Calculated properties

MACE-MPA-0 (machine-learned potential) run on ordered ScTa0.5Nb0.5O4 in C222, No. 21 finished: shear modulus (Hill average) = 48.81 GPa, Young's modulus (Hill average) = 132.8 GPa, highest zone-centre vibration of the computed cell = 820.9 cm⁻¹, Poisson's ratio (Hill average) = 0.360, longitudinal speed of sound in a polycrystal = 6.677 km/s, transverse speed of sound in a polycrystal = 3.122 km/s
PET-OMAD-S+D3(BJ) (machine-learned potential) run on ordered In0.5Ga0.5S in R3m, No. 160 finished: shear modulus (Hill average) = 20.81 GPa, Young's modulus (Hill average) = 52.96 GPa, elastic constant C11 = 92.54 GPa, elastic constant C12 = 32.83 GPa, elastic constant C13 = 18.38 GPa, elastic constant C33 = 48.31 GPa
PET-OMAD-S (machine-learned potential) run on Al4SbPAs2 in Pm finished: shear modulus (Hill average) = 33.45 GPa, Young's modulus (Hill average) = 85.65 GPa, highest zone-centre vibration of the computed cell = 390.8 cm⁻¹, energy of mixing from Al2PAs and Al2SbAs in the Pmc21 structure = 24.50 meV/atom, Poisson's ratio (Hill average) = 0.280, Vickers hardness (empirical estimate) = 5.051 GPa
PET-OMAD-S (machine-learned potential) run on ordered AlAs0.2Sb0.8 in Cm, No. 8 finished: shear modulus (Hill average) = 29.91 GPa, Young's modulus (Hill average) = 75.74 GPa, highest zone-centre vibration of the computed cell = 332.1 cm⁻¹, Poisson's ratio (Hill average) = 0.266, Vickers hardness (empirical estimate) = 4.516 GPa, longitudinal speed of sound in a polycrystal = 4.746 km/s
PET-OMat-S (machine-learned potential) run on Ge2SnSi3N8 in Cm finished: shear modulus (Hill average) = 181.6 GPa, Young's modulus (Hill average) = 429.1 GPa, highest zone-centre vibration of the computed cell = 840.4 cm⁻¹, energy of mixing from GeSi2N4 and GeSn2N4 in the R3m structure = 103.2 meV/atom
PET-MAD-S 1.6 (machine-learned potential) run on BeGeAs2 in R3m, No. 160 finished: shear modulus (Hill average) = 49.03 GPa, Young's modulus (Hill average) = 118.4 GPa, elastic constant C11 = 143.2 GPa, elastic constant C12 = 37.44 GPa, elastic constant C13 = 26.46 GPa, elastic constant C33 = 140.9 GPa
PET-OMAD-S+D3(BJ) (machine-learned potential) run on ordered W0.5Mo0.5STe in Cm, No. 8 finished: shear modulus (Hill average) = 38.74 GPa, Young's modulus (Hill average) = 97.35 GPa, Poisson's ratio (Hill average) = 0.256
SevenNet-0 (machine-learned potential) run on ordered SnAs0.75P0.25 in Pm-3m, No. 221 finished: shear modulus (Hill average) = 27.56 GPa, Young's modulus (Hill average) = 68.96 GPa, highest zone-centre vibration of the computed cell = 116.6 cm⁻¹, energy of mixing from SnP and SnAs in the Fm-3m structure = 20.03 meV/atom, Poisson's ratio (Hill average) = 0.251, longitudinal speed of sound in a polycrystal = 3.625 km/s
PET-MAD-S 1.6 (machine-learned potential) run on Cd3Zn2Se4Te in Cm finished: shear modulus (Hill average) = 19.32 GPa, Young's modulus (Hill average) = 51.27 GPa, Poisson's ratio (Hill average) = 0.327, longitudinal speed of sound in a polycrystal = 3.686 km/s, transverse speed of sound in a polycrystal = 1.870 km/s, elastic Debye temperature = 207.0 K
SevenNet-l3i5 (machine-learned potential) run on SrGaAl2As in P3m1 finished: shear modulus (Hill average) = 14.57 GPa, Young's modulus (Hill average) = 39.80 GPa, elastic constant C11 = 69.97 GPa, elastic constant C12 = 40.68 GPa, elastic constant C13 = 37.58 GPa, elastic constant C33 = 73.67 GPa
DFT-PBEsol run on KNaPdH4 in I-4m2, No. 119 finished: shear modulus (Hill average) = 8.22 GPa, Young's modulus (Hill average) = 21.52 GPa, highest zone-centre vibration of the computed cell = 1874 cm⁻¹, energy of mixing from Na2PdH4 and K2PdH4 in the I4/mmm structure = 25.04 meV/atom, Poisson's ratio (Hill average) = 0.310, longitudinal speed of sound in a polycrystal = 3.377 km/s
DFT-PBE run on zinc-blende GaSb in F-43m finished: shear modulus (Hill average) = 27.79 GPa, Young's modulus (Hill average) = 69.37 GPa, elastic constant C11 = 72.89 GPa, elastic constant C12 = 32.33 GPa, elastic constant C44 = 34.33 GPa, Poisson's ratio (Hill average) = 0.248; vs experiment: shear modulus = 34.2 GPa (isotropic average of measured elastic constants), Young's modulus = 88 GPa (zincblende, isotropic polycrystal average), C11 = 88.39 GPa (298 K, ultrasonic wave velocities), C12 = 40.4 GPa (cubic, 298 K), C44 = 44.4 GPa, Poisson's ratio = 0.3 (sphalerite)
MACE-MPA-0+D3(BJ) (machine-learned potential) run on ordered Ga0.8Al0.2P in I-4m2, No. 119 finished: shear modulus (Hill average) = 40.59 GPa, Young's modulus (Hill average) = 105.4 GPa, elastic constant C11 = 149.8 GPa, elastic constant C12 = 41.86 GPa, elastic constant C13 = 69.13 GPa, elastic constant C33 = 123.4 GPa
SevenNet-0 (machine-learned potential) run on ordered In0.5Al0.375Ga0.125N in Pm, No. 6 finished: shear modulus (Hill average) = 70.96 GPa, Young's modulus (Hill average) = 185.1 GPa, highest zone-centre vibration of the computed cell = 693.7 cm⁻¹, energy of mixing from InGaN2 and InAlN2 in the Pm structure = -4.703 meV/atom
MACE-MPA-0 (machine-learned potential) run on Ba2SrTi3O9 in P3m1 finished: shear modulus (Hill average) = 54.05 GPa, Young's modulus (Hill average) = 139.7 GPa, highest zone-centre vibration of the computed cell = 782.4 cm⁻¹, energy of mixing from BaTiO3 and SrTiO3 in the R3m structure = 5.721 meV/atom, Poisson's ratio (Hill average) = 0.292, longitudinal speed of sound in a polycrystal = 5.788 km/s
PET-MAD-S 1.6 (machine-learned potential) run on K9Te3H2F in P-3m1, No. 164 finished: shear modulus (Hill average) = 12.85 GPa, Young's modulus (Hill average) = 31.45 GPa, highest zone-centre vibration of the computed cell = 705.2 cm⁻¹, energy of mixing from K3TeF and K3TeH in the Pm-3m structure = -2.047 meV/atom
PET-OMat-S (machine-learned potential) run on CsRbZrCl6 in F-43m finished: shear modulus (Hill average) = 3.41 GPa, Young's modulus (Hill average) = 9.31 GPa, highest zone-centre vibration of the computed cell = 310.4 cm⁻¹, energy of mixing from Rb2ZrCl6 and Cs2ZrCl6 in the Fm-3m structure = 1.734 meV/atom, Poisson's ratio (Hill average) = 0.363, longitudinal speed of sound in a polycrystal = 2.338 km/s
PET-OMat-S (machine-learned potential) run on Mn2Fe3Co3 in R-3m, No. 166 finished: shear modulus (Hill average) = 85.40 GPa, Young's modulus (Hill average) = 217.7 GPa, elastic constant C11 = 294.2 GPa, elastic constant C12 = 104.7 GPa, elastic constant C13 = 88.63 GPa, elastic constant C33 = 297.9 GPa
PET-OMat-S (machine-learned potential) run on La2AuZn in P4/mmm, No. 123 finished: shear modulus (Hill average) = 19.39 GPa, Young's modulus (Hill average) = 51.65 GPa, elastic constant C11 = 81.59 GPa, elastic constant C12 = 44.86 GPa, elastic constant C13 = 40.26 GPa, elastic constant C33 = 57.18 GPa
PET-OMAD-S (machine-learned potential) run on InGa3N3As in Cm finished: shear modulus (Hill average) = 42.20 GPa, Young's modulus (Hill average) = 109.2 GPa, highest zone-centre vibration of the computed cell = 707.8 cm⁻¹, Poisson's ratio (Hill average) = 0.294, longitudinal speed of sound in a polycrystal = 5.063 km/s, transverse speed of sound in a polycrystal = 2.737 km/s
MACE-MPA-0+D3(BJ) (machine-learned potential) run on ordered Al0.5In0.5Te0.25Se0.375S0.375 in P3m1, No. 156 finished: shear modulus (Hill average) = 16.19 GPa, Young's modulus (Hill average) = 41.24 GPa, elastic constant C11 = 64.22 GPa, elastic constant C12 = 24.79 GPa, elastic constant C13 = 13.80 GPa, elastic constant C33 = 46.64 GPa
PET-OMat-S (machine-learned potential) run on PdPtSi in Pm, No. 6 finished: shear modulus (Hill average) = 48.55 GPa, Young's modulus (Hill average) = 134.0 GPa, highest zone-centre vibration of the computed cell = 381.6 cm⁻¹, Poisson's ratio (Hill average) = 0.380, longitudinal speed of sound in a polycrystal = 4.495 km/s, transverse speed of sound in a polycrystal = 1.977 km/s
MACE-MPA-0 (machine-learned potential) run on ordered GeSe1.5S0.5 in P1, No. 1 finished: shear modulus (Hill average) = 7.68 GPa, Young's modulus (Hill average) = 18.96 GPa, highest zone-centre vibration of the computed cell = 358.4 cm⁻¹
GFN1-xTB (tight binding) run on ordered Sn0.25Ge0.125Si0.625 in Cm, No. 8 finished: shear modulus (Hill average) = 31.43 GPa, Young's modulus (Hill average) = 77.30 GPa
DFT-PBEsol run on ThGeTe in I4/mmm, No. 139 finished: shear modulus (Hill average) = 47.60 GPa, Young's modulus (Hill average) = 120.3 GPa, elastic constant C11 = 138.6 GPa, elastic constant C12 = 54.72 GPa, elastic constant C13 = 63.48 GPa, elastic constant C33 = 122.7 GPa
SevenNet-l3i5 (machine-learned potential) run on In3PSbAs in Pmm2, No. 25 finished: shear modulus (Hill average) = 20.94 GPa, Young's modulus (Hill average) = 54.36 GPa, highest zone-centre vibration of the computed cell = 302.3 cm⁻¹, energy of mixing from In3PAs2 and In3PSb2 in the Pmm2 structure = -2.843 meV/atom, Poisson's ratio (Hill average) = 0.298, Vickers hardness (empirical estimate) = 3.162 GPa
PET-OMat-S (machine-learned potential) run on ordered Sn0.5Ge0.5S0.5Te0.5 in R3m, No. 160 finished: shear modulus (Hill average) = 16.81 GPa, Young's modulus (Hill average) = 42.46 GPa, elastic constant C11 = 66.67 GPa, elastic constant C12 = 21.52 GPa, elastic constant C13 = 21.72 GPa, elastic constant C33 = 29.02 GPa
PET-MAD-S 1.6 (machine-learned potential) run on ordered Ta0.25Nb0.75N in Imm2, No. 44 finished: shear modulus (Hill average) = 178.0 GPa, Young's modulus (Hill average) = 427.7 GPa
DFT-PBE run on ordered K0.75Na0.25H in Pm-3m, No. 221 finished: shear modulus (Hill average) = 12.00 GPa, Young's modulus (Hill average) = 28.74 GPa, Poisson's ratio (Hill average) = 0.197, longitudinal speed of sound in a polycrystal = 4.700 km/s, transverse speed of sound in a polycrystal = 2.887 km/s, elastic Debye temperature = 344.9 K
MACE-MPA-0 (machine-learned potential) run on TlInTe5 in I-4, No. 82 finished: shear modulus (Hill average) = 7.67 GPa, Young's modulus (Hill average) = 19.39 GPa, highest zone-centre vibration of the computed cell = 160.7 cm⁻¹, energy of mixing from In2Te5 and Tl2Te5 in the I4/m structure = 3.859 meV/atom, Poisson's ratio (Hill average) = 0.263, longitudinal speed of sound in a polycrystal = 1.949 km/s
MACE-MPA-0 (machine-learned potential) run on HfTaSi4 in C2/m, No. 12 finished: shear modulus (Hill average) = 106.2 GPa, Young's modulus (Hill average) = 262.2 GPa, highest zone-centre vibration of the computed cell = 433.0 cm⁻¹, Poisson's ratio (Hill average) = 0.235, longitudinal speed of sound in a polycrystal = 6.002 km/s, transverse speed of sound in a polycrystal = 3.533 km/s
PET-OMAD-S (machine-learned potential) run on Hf3CN2 in P6_322, No. 182 finished: shear modulus (Hill average) = 143.7 GPa, Young's modulus (Hill average) = 356.1 GPa, elastic constant C11 = 443.1 GPa, elastic constant C12 = 147.6 GPa, elastic constant C13 = 98.04 GPa, elastic constant C33 = 477.3 GPa